First-principles data

inverse perovskite Sc$_{3}$InN was studied in PBEsol, where its Poisson's ratio ν$_{H}$ in the Hill approximation equals 0.191, its polycrystalline longitudinal elastic wave velocity v$_{l}$ equals 6.790 km s⁻¹, its transverse wave speed c$_{T}$ in a polycrystalline solid equals 4.195 km s⁻¹ and its Debye temperature from elastic constants equals 533.6 K.
Sc$_{6}$InAlN$_{8}$ (R3m, No. 160) was studied in r²SCAN, where its direction-averaged hole mass m$_{h}$ (harmonic mean) equals 0.668 m_0.
HfCuSi$_{2}$ (P4/nmm, No. 129) was studied in MGGAC, where its near-Fermi-level density of states (DOS, window half-width ≈ 0.2 eV) equals 0.378 states/eV per atom.
Within r²SCAN, Cs$_{2}$Be$_{2}$Br$_{3}$Cl$_{3}$ (P1, No. 1) is found to have a highest phonon frequency at q = 0 for the cell used in the calculation of 608.8 cm^-1 and an alloy formation enthalpy from the C2/m parent compounds CsBeCl$_{3}$ and CsBeBr$_{3}$ of -2.347 meV atom⁻¹.
Within PET-OMat-S (machine-learned potential), Pd$_{8}$SiGe$_{3}$ (I4mm, No. 107) is found to have a Voigt–Reuss–Hill shear modulus of 30.82 GPa, an E$_{VRH}$ of 86.46 GPa, a highest phonon frequency at q = 0 for the cell used in the calculation of 366.9 cm^-1, an alloy formation enthalpy from the P4/nmm parent compounds Pd$_{2}$Si and Pd$_{2}$Ge of 2.096 meV atom⁻¹, a Poisson's ratio ν$_{H}$ in the Hill approximation of 0.403 and a polycrystalline longitudinal elastic wave velocity v$_{l}$ of 4.412 km s⁻¹.
Within MACE-MPA-0 (machine-learned potential), zinc-blende SrO (F-43m) is found to have a volume per atom of 22.7 Å3/atom. Measurements on SrO (Fm-3m) find a volume of 17.18 Å³/atom (diffraction).
Within r²SCAN, Mg2Pd3Sb (P-3m1) (+2.4% biaxial strain in the (0001) plane, other dimensions held) is found to have a mean NN distance of 2.757 Å, a shortest Mg–X distance (X in the first shell) of 2.747 Å and a d$_{max}$ from Mg to its first coordination shell of 3.285 Å.
Pb$_{3}$SnS$_{4}$ (R$\bar{3}$m, No. 166) (+2.4% biaxial strain in the (0001) plane) was studied in HISS, where its volume per atom equals 26.5 Å3/atom.